Computed values

1. cubic MnCoAlSn in F-43m: DFT-PBEsol D(E) averaged from about 0.2 eV below to about 0.2 eV above E_F 0.633 states/eV per atom, avg. Fermi velocity v_F 2.851 10⁵ m/s, spin polarisation near the Fermi level -49.19 %, largest local magnetic moment (spin contribution) 3.219 Bohr magnetons
2. tetragonal LaBiAl2O6 in I-42m, +3.6% biaxial strain in the (001) plane, other dimensions held: DFT (r2SCAN) strain-induced change in total energy 34.70 meV/atom, mean in-plane stress σ_∥ (positive = tensile) 13.34 GPa
3. monoclinic SrHfRu4Si4 in C2/m, -0.8% biaxial strain in the (010) plane: DFT (r2SCAN) D(E) averaged from about 0.2 eV below to about 0.2 eV above E_F 0.439 states/eV per atom
4. Co2Pt3Si10 in I4/mmm, at 4.5 GPa: DFT-PBEsol D(E) averaged from about 0.4 eV below to about 0.4 eV above E_F 0.174 states/eV per atom
5. GeSiO4 in Cmmm, +1.5% uniaxial strain along [100], other dimensions held: DFT-PBEsol low-frequency dielectric constant 12.7
6. LiAlCl4, sheet: hybrid DFT (HSE06) computed VBM–CBM gap 5.99 eV
7. orthorhombic TiTaNb2 in Pmmm: DFT-PBEsol D(E) averaged from about 0.2 eV below to about 0.2 eV above E_F 1.623 states/eV per atom, avg. Fermi velocity v_F 4.101 10⁵ m/s
8. hexagonal BaLu2Hf in P-6m2: PET-MAD-S 1.6 (machine-learned potential) c11 48.39 GPa, c12 56.47 GPa, c13 16.64 GPa, c33 80.15 GPa, c44 2.98 GPa
9. orthorhombic YSc2AlN4 in Cccm: DFT-PBE mean atomic volume 11.8 Å³ per atom
10. cubic K3MoF6 in Fm-3m, at 10 GPa: DFT-PBEsol mean atomic volume 15.3 Å³ per atom
11. trigonal Mo3ReS5Se3 in P3m1, +1.6% biaxial strain in the (0001) plane, other dimensions held: PBE+D3(BJ) net magnetic moment μ 0.04 μB/atom
12. monoclinic InGa2AlP4 in Pm: DFT-PBEsol E_f -0.38 eV atom⁻¹
13. GaAl2As3 in I-4m2, -1% biaxial strain in the (001) plane: DFT (LDA) computed E_g (direct) 0.948 eV
14. Rb3MnCo2F9 in P63/mmc: PBE+U E_f -2.77 eV atom⁻¹
15. Na6SiWO8 in P2: PET-OMat-S (machine-learned potential) VRH shear modulus G 28.11 GPa, Hill-averaged Young's modulus 72.39 GPa
16. monoclinic Ti4Pt3NiSi8 in Pm: DFT-PBE D(E) averaged from about 0.4 eV below to about 0.4 eV above E_F 0.586 states/eV per atom
17. Cd3Mg2S5 in R3m: PBE+SOC (remark: doubtful: it includes the strain energy of another functional's geometry) E_f -0.97 eV atom⁻¹
18. HfPtS4 in P2/m, +1% uniaxial strain along [100]: PBE+D3(BJ) strain-induced change in total energy 0.160 meV/atom, uniaxial stress (tension positive) 0.357 GPa
19. monoclinic In4P3As in Cm: PET-OMat-S (machine-learned potential) E_f -0.23 eV atom⁻¹
20. defect chalcopyrite ZnGa2Se4, +3% biaxial strain in the (001) plane: DFT-PBE (remark: doubtful) average electronic part of the relative permittivity 7.619, long-wavelength refractive index n_∞ averaged over polarisation directions 2.760
21. hcp Zn in P63/mmc, +2% uniaxial strain along [0001], other dimensions held: DFT-PBE lowest q = 0 optical phonon frequency ν_opt (minus sign if imaginary) 62.61 cm^-1
22. ReNbTe4 in P3m1, at 3 GPa: r2SCAN+rVV10 D(E) averaged from about 0.2 eV below to about 0.2 eV above E_F 0.663 states/eV per atom
23. monoclinic Ga3AlO6 in Cm: DFT-PBE computed E_g (direct) 2.812 eV; vs expt.: Al0.5Ga1.5O3 (alloy, monoclinic beta, C2/m): band gap 5.15 eV (film, XPS energy loss onset)
24. tetragonal CsKBrI in P4mm, +1% biaxial strain in the (100) plane: DFT-PBEsol (remark: without LO-TO splitting) top zone-centre optical mode 94 cm^-1